DFT results

Hf2SrBaO6 (space group Pmm2, no. 25) (+3% biaxial strain parallel to (100), zero out-of-plane strain) was studied in r²SCAN, where its electron effective mass m* equals 0.59 mₑ.
Within PET-MAD-S 1.6 (machine-learned potential), ScInN2 (space group P4/nmm) is found to have a B0 of 192 GPa.
Pb9Si7 (space group Cm, no. 8) was studied in r²SCAN, where its E_f equals 0.4 eV atom⁻¹.
Sb2O3 (space group P-3m1, no. 164) was studied in r²SCAN, where its mean atomic volume equals 14 Å^3/atom. Measurements on Sb2O3 (Fd-3m) find a volume of 17.17 Å³/atom (diffraction).
Within GGA-PBE, InAlO3 (space group P63/mmc) is found to have a lattice parameter a of 3.286 Å, a length of lattice vector c of 12.03 Å, a theoretical density of 5.603 g/cc and a mean distance to the closest neighbouring atom of 1.958 Å.
Within LDA, GeSi2 (space group I-4m2, no. 119) ((001) plane strained biaxially by +1%) is found to have a mean atomic volume of 21 Å^3/atom.
GeSi11 (space group R3, no. 146) was studied in r²SCAN, where its E_f equals 0.0 eV atom⁻¹.
BiAuBr4 (space group Cmmm, no. 65) was studied in LDA (remark: doubtful), where its orientationally averaged effective hole mass (harmonic average) equals 0.971 mₑ.
SnPb (space group Pm-3m, no. 221) was studied in LDA, where its E_f equals 0.1 eV atom⁻¹.
Within rev-vdW-DF2, AuO2 (space group Fmmm, no. 69) (Fmmm form 1 as input geometry) is found to have a mean atomic volume of 17 Å^3/atom.
SnAl2PbO6 (space group R32, no. 155) was studied in MACE-MPA-0 (machine-learned potential), where its mean atomic volume equals 11 Å^3/atom.
ZnPdAu3Co3 (space group P4mm, no. 99) was studied in GGA-PBE, where its magnetization M equals 0.7 μB per atom.
Co3NaRb2F12 (space group C2/m, no. 12) was studied in PBE+U, where its magnetization M equals 0.2 μB per atom.
ordered Sc0.75In0.25N (space group P2_1/m, no. 11) (under uniaxial strain of +0.75% in the [100] direction) was studied in SevenNet-l3i5+D3(BJ) (machine-learned potential), where its strain-induced change in total energy equals 0.589 meV atom⁻¹ and its σ_uniaxial (tensile > 0) equals 2.161 GPa.
Within rev-vdW-DF2, SnMo3S8 (space group Imm2, no. 44) is found to have an E_f of -0.7 eV atom⁻¹.
Within EAM (force field), hcp Ag (space group P63/mmc) (remark: without LO-TO splitting) is found to have a highest Γ-point phonon frequency of 166 cm-1.
Within PET-OMat-S (machine-learned potential), Ti4CoFeO8 (space group F-43m, no. 216) is found to have a B0 of 143 GPa.
rock salt VN was studied in GGA-PBE, where its B0 equals 317 GPa. In experiments on VN (Fm-3m), the bulk modulus is 267.7 GPa (film, from elastic constants measured by line-focus acoustic microscopy).
Within PET-OMAD-S (machine-learned potential), TiHfSi (space group P63/mmc) (remark: without LO-TO splitting) is found to have a highest Γ-point phonon frequency of 348 cm-1.
NbTiSe4 (space group Pmn21) was studied in PW91 (remark: doubtful), where its density of electronic states g(E) within roughly 0.4 eV on either side of the Fermi level equals 0.541 states/eV per atom.
Within PET-OMat-S (machine-learned potential), alpha-PbCsI3 (space group Pm-3m, no. 221) (P = 1 GPa) (remark: without LO-TO splitting) is found to have a highest Γ-point phonon frequency of 84 cm-1.
Within GGA-PBEsol, ZrCr2CN2 (space group I4mm, no. 107) (-3.6% biaxial strain parallel to (001), zero out-of-plane strain) is found to have a magnetization M of 0.5 μB per atom.
W2ReO9 (space group Cmmm) was studied in GGA-PBEsol, where its theoretical density equals 6.460 g/cc, its mean distance to the closest neighbouring atom equals 1.892 Å, its lattice parameter a equals 7.413 Å, its cell length b equals 12.76 Å, its length of lattice vector c equals 3.793 Å and its Re-site bond length averaged over the 6 nearest neighbours equals 1.886 Å.
Within LDA, In2Sr4PN (space group Amm2, no. 38) (remark: doubtful: the average over energy may be far from the value at the Fermi level itself, and can even change the other way) is found to have a density of electronic states g(E) within roughly 0.2 eV on either side of the Fermi level of 0.486 states/eV per atom.